Computed values

1. Rb2CdZnP2 (P-6m2, No. 187): BEEF-vdW ΔHf -0.4 eV atom⁻¹
2. ZrSiC2 (P3m1, No. 156), at 2.5 GPa: r2SCAN meta-GGA atomic volume 13 Å³/atom
3. SrRhSn (P4/nmm, No. 129), ε = +3% along [110], all other strain components zero: r2SCAN meta-GGA (remark: without LO-TO splitting) highest phonon wavenumber at q = 0 (without LO–TO splitting) 181 cm^-1
4. Ag2CdSiSe3Te (Cm, No. 8), (100) biaxial strain, ε = +3%: SOGGA atomic volume 27 Å³/atom
5. LaSc2In3 (P4/mmm, No. 123): HSE06 hybrid DFT atomic volume 25 Å³/atom
6. Mg2ZrPt3 (P4/mmm): HSE06 hybrid DFT lowest zone-center optical phonon frequency (negative if imaginary) 70.48 cm^-1
7. Sr4SiGeO8 (F222), +2.25% shear strain between [100] and [001]: B3LYP lowest zone-center optical phonon frequency (negative if imaginary) 74.44 cm^-1
8. NiSi2 (Fm-3m), +2.25% biaxial strain in the (110) plane, other dimensions held: DFT (PBEsol) lowest zone-center optical phonon frequency (negative if imaginary) 274.1 cm^-1
9. Sr3NF3 (Pm-3m, No. 221): r2SCAN meta-GGA atomic volume 20 Å³/atom
10. Pb4HgS5 (I4, No. 79): MACE-MPA-0 (machine-learned potential) (remark: without LO-TO splitting) highest phonon wavenumber at q = 0 (without LO–TO splitting) 220 cm^-1
11. ordered In0.6Al0.4As (R3m, No. 160), +4.5% uniaxial deformation along [0001]: MACE-MPA-0 (machine-learned potential) strain-induced change in total energy 14.70 meV atom⁻¹, axial stress under uniaxial loading (tensile positive) 3.859 GPa
12. In2Ga2PSb3 (P3m1, No. 156): PET-MAD-S 1.6 (machine-learned potential) atomic volume 30 Å³/atom
13. CaSnTe2 (P4/mmm, No. 123): WC (remark: doubtful: the gap is so narrow that the bands may be inverted) effective mass of electrons 0.09 m_0
14. Ga4B3Sb7 (R3m, No. 160): MS1 DOS near EF (about ±0.4 eV) 0.054 states/eV per atom
15. BaCa2FeO5 (Immm, No. 71): DFT (PBEsol) DOS near EF (about ±0.4 eV) 0.329 states/eV per atom, spin polarization P close to the Fermi level -84.06 %
16. TiNbSe4 (P-3m1, No. 164): rev-vdW-DF2 bulk elastic modulus 40 GPa
17. CrMn2Ni (P4/mmm, No. 123): LAK net magnetization 2.4 μB per atom
18. Ba3SrZn4O8 (Pm, No. 6): DFT (PBEsol) modulus of rigidity (Hill average) 47.46 GPa, Young's modulus E in the Hill approximation 123.2 GPa, highest phonon frequency at q = 0 for the cell used in the calculation 653.8 cm^-1, alloy formation enthalpy from the Pnma parent compounds SrZnO2 and BaZnO2 7.768 meV atom⁻¹, VRH Poisson's ratio 0.298, speed of sound (longitudinal, polycrystalline) 5.139 km s⁻¹
19. In4PN2Sb (Pm, No. 6): SevenNet-0 (machine-learned potential) (remark: doubtful: it relaxed to a cell whose proportions differ from the given one's by over 8%) ΔHf 0.1 eV atom⁻¹
20. mercury telluride (HgTe) (F-43m, No. 216), ε = +2% along [111], all other strain components zero: SG4 (remark: without LO-TO splitting) highest phonon wavenumber at q = 0 (without LO–TO splitting) 105 cm^-1; vs expt.: HgTe (zinc blende, F-43m): highest zone-centre phonon = 116 cm⁻¹ (film, 1.5 K, resonant Raman scattering)
21. BaSrBiSbO6 (Cm): MACE-MPA-0 (machine-learned potential) highest phonon frequency at q = 0 for the cell used in the calculation 666.8 cm^-1
22. TaNiSi (F-43m), -2% biaxial strain in the (001) plane: HISS lowest zone-center optical phonon frequency (negative if imaginary) 243.5 cm^-1
23. Rh4CuAl5 (P4/mmm): PET-OMat-S (machine-learned potential) ΔHf -0.9 eV atom⁻¹
24. Mg2Zn5Te7 (R3m, No. 160): r2SCAN meta-GGA atomic volume 30 Å³/atom
25. AlScGa (P6_3/mmc, No. 194): HSE06 hybrid DFT DOS near EF (about ±0.2 eV) 0.579 states/eV per atom
26. MgCoGe (P4/nmm, No. 129), (001) biaxial strain, ε = +1.5%: r²SCAN+rVV10 DOS near EF (about ±0.2 eV) 0.563 states/eV per atom, strain-induced change in total energy 4.318 meV atom⁻¹, average in-plane stress (tensile positive) 2.850 GPa
27. CsKSeF6 (P312, No. 149): DFT (PBEsol) elastic constant C33 16.09 GPa, elastic constant C44 7.50 GPa, VRH Poisson's ratio 0.328, speed of sound (longitudinal, polycrystalline) 2.878 km s⁻¹, polycrystalline shear wave velocity 1.456 km s⁻¹, θD from elastic constants 172.4 K
28. LiZn2GaAl (I-4m2, No. 119): HISS DOS near EF (about ±0.2 eV) 0.319 states/eV per atom
29. Pb3MgSe2Te2 (R3m, No. 160): DFT (PBEsol) (remark: doubtful) lattice thermal conductivity κ⊥ (normal to c) at room temperature 0.803 W m-1 K-1
30. KHI2 (P6_3/mmc, No. 194): DFT-LDA direction-averaged optical dielectric constant 2.809, long-wavelength index of refraction (isotropic average) 1.676, linear birefringence (e-ray index minus o-ray index) 0.396
31. ordered Sn0.125Si0.875 (Amm2, No. 38), +0.75% uniaxial deformation along [001]: GFN1-xTB (tight binding) strain-induced change in total energy 0.318 meV atom⁻¹, axial stress under uniaxial loading (tensile positive) 0.598 GPa
32. SrPdMnSi2 (F222, No. 22): HSE06 hybrid DFT net magnetization 0.8 μB per atom